DFT results

At the HSE06 level, BaIr2AsP (space group #144) shows a theoretical band gap of 0.4 eV.
According to HSE06+D3, lanthanum copper oxyselenide (space group #129) has a theoretical band gap of 2.7 eV. As measured, it has a band gap of 2.8 eV (direct).
At the r²SCAN level, Na3YF6 (space group R3) shows a theoretical band gap of 7.5 eV.
According to r2SCAN+rVV10, LiBiCl4 (space group #2) has a theoretical band gap of 3.9 eV.
At the r²SCAN level, FePS (space group #14) shows a theoretical band gap of 0.8 eV. When it is measured, the band gap is 0.25 eV (arsenopyrite type, ceramic, thermal gap, from resistivity above 500 K, resistivity vs temperature).
At the GW (G₀W₀@r2SCAN) level, Cs2LiAlAs2 (space group #72) (start: r²SCAN) shows a theoretical band gap of 2.6 eV.
According to HSE06, mercuric bromoiodide (space group #36) has a theoretical band gap of 3.1 eV. In experiments on HgIBr (alloy, Cmc21), the band gap is 2.7 eV (approximate absorption edge from UV-vis diffuse reflectance).
According to rev-vdW-DF2, CsICl4 (space group #140) has a theoretical band gap of 2.2 eV.
According to HSE06, BaAgSF (space group #129) has a theoretical band gap of 2.6 eV.
According to HSE06, tantalum oxide phosphate (space group #62) has a theoretical band gap of 4.6 eV.
According to r2SCAN+rVV10, MgZrN2 (space group #187) has a theoretical band gap of 0.8 eV.
At the HSE06 level, CuAsP (space group #14) shows a theoretical band gap of 1.2 eV.
According to vdW-DF-cx, LiRhH (space group P4/mmm) has a theoretical band gap of 0.0 eV.
According to r²SCAN, TlP2N3F2 (space group P321) has a theoretical band gap of 4.8 eV.
At the r²SCAN level, WNiB2 (space group #11) shows a theoretical band gap of 0.0 eV.
At the HSE06 level, RaPbW2O8 (space group C2) shows a theoretical band gap of 5.1 eV.
At the HSE06 level, ScSI (space group #59) shows a theoretical band gap of 2.5 eV.
According to r²SCAN, YScRh5P2 (space group #123) has a theoretical band gap of 0.0 eV.
At the GGA-PBE level, YCuOTe (space group #129) shows a theoretical band gap of 1.4 eV.
At the r²SCAN level, Th3ScPb3Bi (space group #160) shows a theoretical band gap of 0.0 eV.
At the HSE06 level, cubic barium dichloride (space group #225) shows a theoretical band gap of 6.8 eV.
According to r²SCAN, CaLa2O4 (space group #227) has a theoretical band gap of 4.3 eV.
At the r²SCAN level, SrTlIn (space group #186) shows a theoretical band gap of 0.0 eV.
At the r²SCAN level, TaVRu (space group #107) shows a theoretical band gap of 0.0 eV.
According to HSE06, LiAl2TaN4 (space group #82) has a theoretical band gap of 4.3 eV.
According to r2SCAN+rVV10, NaTi2CO2 (space group #164) has a theoretical band gap of 0.0 eV.
At the DD-r2SCANH with spin-orbit coupling level, AgZn2InTe4 (space group #31) shows a theoretical band gap of 1.5 eV.
At the HSE06 level, AgWO3(OH)·H2O (space group P21) shows a theoretical band gap of 3.3 eV.
At the HSE06 level, Ba2Ti2SiO8 (space group #8) shows a theoretical band gap of 5.6 eV.
At the r²SCAN level, Ta2NbPd2 (space group #139) shows a theoretical band gap of 0.0 eV.
According to HSE06, thallium indium sulfide-III has a theoretical band gap of 1.0 eV. Experiment gives TlInS2 (C2/c) a band gap of 2.2 eV (indirect).
At the HSE06 level, boron nitride (space group #38) shows a theoretical band gap of 1.9 eV. In experiments on BN (hexagonal, P63/mmc), the band gap is 5.95 eV.